First-principles data

At the AMSET (on r2SCAN's bands) level, CaAs2O6 (Pnma) (wavelength: 193, thickness: 2000, diameter: 80, bias: 5, gap: HSE06, bands: semilocal) shows an electron mobility in the photodiode of 109.6 cm²/(V s) and a hole mobility in the photodiode of 5.6 cm²/(V s).
According to r2SCAN, Sc6O5N (C2/m, no. 12) (spin-orbit: if heavy) has a logarithmic average phonon frequency ω_log in r2SCAN, including any spin-orbit correction of 34.0 meV, a London magnetic penetration depth of the defect-free crystal (r2SCAN plus any SOC correction) of 46 nm, a r2SCAN superconducting coherence length in the clean limit, including any spin-orbit correction of 168 nm, a superconducting gap variation across the Fermi surface (r2SCAN, SOC-corrected where applicable) of 57 %, a λ⟨ω²⟩ (r2SCAN, with any SOC correction) of 752 meV² and a thermodynamic critical field Hc at 0 K of 33 mT.
According to r2SCAN+rVV10, Dy9H11S8 (R-3m, no. 166) has a bulk elastic modulus of 96 GPa.
According to PBEsol, ordered Hf0.5Ti1.5WAl (Pn-3m, no. 224) has a bulk elastic modulus of 164 GPa.
At the r2SCAN+U level, Mg4VO5 (P-3m1) shows a mean atomic volume of 9.5 Å3/atom.
According to r2SCAN+U, Ni2FeF6 (P42/mnm) has a net magnetic moment μ of 0.00 Bohr magnetons per atom.
According to BSE on r2SCAN, SiS2F12 (R-3, no. 148) has a linear dichroism at the S 1s absorption edge of 2.20 Mb and a BSE depth of the lowest-energy S K-edge XAS peak below the CBM of 7.2 eV.
At the r2SCAN+U level, beta′-LiNiPO4 shows a density ρ of 3.99 g/cc and a formation energy ΔEcp relative to the most competing phases of -13 meV/atom.
According to r2SCAN, Mg4BeB7 (P-6m2, no. 187) has a density ρ of 2.52 g/cc, a formation energy ΔEcp relative to the most competing phases of 115 meV/atom, an E_coh per atom of 4.54 eV/atom and a density of states at the Fermi level of 0.27 per eV per atom.
According to r2SCAN, MgAl2SiN4 (P21) has a r2SCAN high-frequency relative permittivity of 4.15.
At the r2SCAN level, Ba6ThO8 (Fm-3m) (temperature: 300) shows a largest principal value of the r2SCAN BTE lattice thermal conductivity tensor at room temperature of 1.61 W/mK, a directionally averaged lattice thermal conductivity κl at room temperature for a monoisotopic composition (Peierls–Boltzmann equation, r2SCAN) of 1.61 W/mK, a τ_4ph⁻¹/τ_tot⁻¹ for heat-carrying modes (r2SCAN-BTE, T = 300 K) of 15.5 %, a phonon mean free path at 50% cumulative lattice thermal conductivity at room temperature (BTE, r2SCAN) of 5.7 nm, a κ_lat along the a axis at room temperature from the phonon Boltzmann equation in r2SCAN of 1.61 W/mK and a lattice thermal conductivity along the b axis at room temperature (BTE, r2SCAN) of 1.61 W/mK.
At the r2SCAN+rVV10 level, RbNdTe2 (R-3m) shows a G-modulus of 18 GPa and a Young's modulus (Y) of 45 GPa.
At the r2SCAN, for the best-conducting or the mean polarisation level, Ga5N4 (P3m1, no. 156) (remark: above a zero of ε1 at 1.42 eV that is too damped to count) shows a lowest plasmon energy ħω_p (highest-conductivity or averaged polarization) of 18.44 eV.
According to HSE06, AsP7 (P1, no. 1) has a computed VBM–CBM gap of 1.37 eV.
At the r2SCAN level, Co2Si (Fm-3m, no. 225) shows a formation energy of -0.02 eV/atom. In experiments on Co2Si (Pnma), the formation enthalpy is -115 kJ/mol (298 K).
According to Eliashberg theory (on r2SCAN's linear response, with PBEsol's spin-orbit correction), Ta2MoTcNi2B4 (Pmm2, no. 25) (spin-orbit: if heavy) has an isotropic Eliashberg Tc (r2SCAN, SOC-corrected where applicable) of 0.3 K, an anisotropic Eliashberg Tc (r2SCAN, with any spin-orbit correction) of 0.4 K, an electron-phonon coupling constant λ of 0.37, an Allen–Dynes logarithmic average frequency of 28.8 meV, a r2SCAN electronic specific heat coefficient γ, including any spin-orbit correction of 13.17 mJ/(mol K²) and a London magnetic penetration depth of the defect-free crystal (r2SCAN plus any SOC correction) of 85 nm.
According to r2SCAN, OsPt7BeSi3 (R3m, no. 160) has a density ρ of 15.35 g/cc, a formation energy ΔEcp relative to the most competing phases of 70 meV/atom, an E_coh per atom of 6.11 eV/atom and a density of states at the Fermi level of 0.37 per eV per atom.
At the r2SCAN level, In3S4 (Fd-3m) shows a mean atomic volume of 24.1 Å3/atom. In experiments on it, the volume is 22.02 Å³/atom (diffraction).
According to r2SCAN+rVV10, Pt2InAs (P-6m2, no. 187) has a net magnetic moment μ of 0.00 Bohr magnetons per atom.
At the r2SCAN+rVV10 level, MnTe (F-43m) shows a maximum atomic magnetic moment μ_max of 4.34 Bohr magnetons, a saturation magnetization of 0.00 T and an energy by which FM order is favored over the best competing order of -110 meV per magnetic atom. Experimentally, MnTe (NiAs type, P63/mmc) has an ordered moment of 5 μB (for Mn).
At the r2SCAN+rVV10 level, CuBe2GaSe4 (I-4, no. 82) (temperature: 300) shows a lattice thermal conductivity κL in the c direction at room temperature from the phonon BTE with the r2SCAN functional of 15.61 W/mK.
At the TASK level, ordered Hg0.5Zn0.5I2 (I-4, no. 82) shows a computed direct–fundamental bandgap difference (TASK) of 0.00 eV.
At the r2SCAN level, Li3PtGe2 (I41/amd, no. 141) shows a mean atomic volume of 14.1 Å3/atom.
According to r2SCAN+D4, GeS (Cmcm, no. 63) has a computed Kane parameter Ep for the transition across the lowest direct bandgap of 3.07 eV.
According to r2SCAN+rVV10, AuAsTe (C2/c, no. 15) (temperature: 300) has a lattice thermal conductivity κL in the c direction at room temperature from the phonon BTE with the r2SCAN functional of 4.54 W/mK.
According to r2SCAN+D4, CdI2-type SiS2 (temperature: 300) has a largest principal value of the r2SCAN BTE lattice thermal conductivity tensor at room temperature of 36.34 W/mK, a directionally averaged lattice thermal conductivity κl at room temperature for a monoisotopic composition (Peierls–Boltzmann equation, r2SCAN) of 25.52 W/mK, a τ_4ph⁻¹/τ_tot⁻¹ for heat-carrying modes (r2SCAN-BTE, T = 300 K) of 3.4 %, a phonon mean free path at 50% cumulative lattice thermal conductivity at room temperature (BTE, r2SCAN) of 30.3 nm, a κ_lat along the a axis at room temperature from the phonon Boltzmann equation in r2SCAN of 36.34 W/mK and a lattice thermal conductivity along the b axis at room temperature (BTE, r2SCAN) of 36.34 W/mK.
According to r2SCAN, Al2SnTe4 (I4, no. 79) has a density ρ of 4.87 g/cc, a formation energy ΔEcp relative to the most competing phases of 44 meV/atom and an E_coh per atom of 3.23 eV/atom.
According to r2SCAN, a (100)-oriented surface of Tl2Si2O5 (Fm-3, no. 202) has a valence band maximum below the vacuum level of 5.79 eV.
At the r2SCAN level, Li2NiSi (P42/mmc, no. 131) (spin-orbit: if heavy) shows a r2SCAN electron-phonon resistivity at room temperature in the lowest-resistivity direction, including any SOC correction of 11.71 μΩ·cm, a resistivity along the most resistive direction divided by that along the least resistive (r²SCAN, any spin-orbit correction included) of 1.06, a r2SCAN Ziman electron-phonon resistivity at 77 K, SOC-corrected where applicable of 1.24 μΩ·cm, a (1/ρ)(dρ/dT) of the phonon-limited resistivity at room temperature in r2SCAN with any SOC correction of 0.407 % per K, a r2SCAN Drude scattering time τ of electrons at room temperature, including any SOC correction of 19.8 fs and a bare plasma frequency from the r2SCAN functional, after any correction for spin-orbit effects of 4.51 eV.
At the r2SCAN level, Hf3TaV3C3Cl8 (P3m1) shows a net magnetic moment μ of 0.00 Bohr magnetons per atom.
According to HSE06, WSeS (P-6, no. 174) has a computed Eg^dir of 1.24 eV. Measurements on WSeS (alloy, P63/mmc) find an optical gap of 1.77 eV (1 layer, micro-photoluminescence peak).
According to r2SCAN, TiNb2C3 (C2/m, no. 12) has a mean atomic volume of 10.9 Å3/atom.